orthorhombic Al<sub>3</sub>BP<sub>4</sub> (Pmm2) by BEEF-vdW (remark: doubtful: it includes the strain energy of another functional's geometry) → ΔE<sub>f</sub> -0.45 eV/atom
tetragonal BiNbO<sub>4</sub> (I4<sub>1</sub>/amd) by MS1 → atomic volume 15.8 Å³ per atom; vs measured: BiNbO4 (P-1): volume = 13.55 Å³/atom (diffraction)
tetragonal ZrGeO<sub>4</sub> (I-4m2) by DFT-r2SCAN (remark: without LO-TO splitting) → highest Γ-point phonon frequency 730 1/cm; vs measured: ZrGeO4 (I41/a): highest zone-centre phonon = 802 cm⁻¹ (powder, Raman spectroscopy)
hexagonal VPtGa (P-62m) by MACE-MPA-0 (machine-learned potential) → lowest zone-centre optic mode frequency (negative when imaginary) 44.44 1/cm
monoclinic ZrSnBr<sub>8</sub> (P2) by rVV10 → ΔE<sub>f</sub> -1.29 eV/atom
InSi2 (R-3m), on the lattice of InGa2 by OFR2 → near-Fermi-level density of states (DOS, window half-width ≈ 0.2 eV) 0.479 states/eV per atom, average electron speed at the Fermi level 7.802 10⁵ m/s
monoclinic ordered Hf<sub>0.5</sub>Zr<sub>0.5</sub>S<sub>1.5</sub>Se<sub>0.5</sub> (Pm) by r2SCAN+D3(BJ) → directionally averaged hole effective mass (harmonic mean) 0.758 m_0
tetragonal CuInCl<sub>4</sub> (I-4) by DFT-PBEsol → m<sub>e</sub>* 0.48 m_0
monoclinic ordered MgPbSe<sub>1.5</sub>Te<sub>0.5</sub> (Cm) by WC (remark: doubtful: it includes the strain energy of another functional's geometry) → ΔE<sub>f</sub> -0.77 eV/atom
LiBSe2 (I-42d), at 3 GPa by DFT-PBEsol (remark: without LO-TO splitting) → highest Γ-point phonon frequency 640 1/cm
CsCl-type TlY by DFT (LDA) (remark: without LO-TO splitting) → highest Γ-point phonon frequency 103 1/cm
Au3B2 (R-3c) by HISS+SOC → near-Fermi-level density of states (DOS, window half-width ≈ 0.2 eV) 0.218 states/eV per atom
monoclinic ordered Sc<sub>2</sub>Hf<sub>0.5</sub>Ti<sub>0.5</sub>Ir<sub>3</sub> (C2/m) by DFT-r2SCAN → lowest zone-centre optic mode frequency (negative when imaginary) 59.23 1/cm
cubic W<sub>3</sub>P (Pm-3n) by PET-MAD-S 1.6 (machine-learned potential) → ΔE<sub>f</sub> 0.17 eV/atom
LaO<sub>8</sub>ScTa<sub>2</sub> (C2), on the lattice of LaLuTa2O8 by MACE-MPA-0 (machine-learned potential) → lowest zone-centre optic mode frequency (negative when imaginary) 64.11 1/cm
tetragonal Nb<sub>2</sub>IrPt<sub>5</sub> (I4/mmm), -1% strain applied along the [100] axis by DFT-r2SCAN (remark: without LO-TO splitting) → highest Γ-point phonon frequency 175 1/cm
orthorhombic Ba<sub>3</sub>Y (Cmmm) by DFT-HSE06 → calculated E<sub>gap</sub> 0.00 eV
stannite-type Cu<sub>2</sub>CdGeTe<sub>4</sub> by HSE03 → calculated E<sub>gap</sub> 0.51 eV
tetragonal Ti<sub>2</sub>W (I4/mmm), biaxially strained by -1.5% in the (001) plane by vdW-DF2 → lowest zone-centre optic mode frequency (negative when imaginary) 166.7 1/cm
tetragonal ordered Sc<sub>0.2</sub>Ga<sub>0.8</sub>N (I-4m2) by DFT-PBEsol → calculated minimum direct energy gap 2.009 eV
trigonal YPd<sub>2</sub>ZnGa<sub>2</sub> (P-3m1) by r2SCAN+SOC → atomic volume 17.6 Å³ per atom
Au2In (I4/mmm) by LDA (VWN)+SOC → near-Fermi-level density of states (DOS, window half-width ≈ 0.2 eV) 0.329 states/eV per atom, average electron speed at the Fermi level 10.95 10⁵ m/s
monoclinic FeNiPt<sub>8</sub> (P2/m) by DFT-HSE06 (remark: doubtful) → atomic volume 14.7 Å³ per atom
monoclinic B<sub>3</sub>PAsSb (Cm) by DFT-r2SCAN → m<sub>e</sub>* 0.29 m_0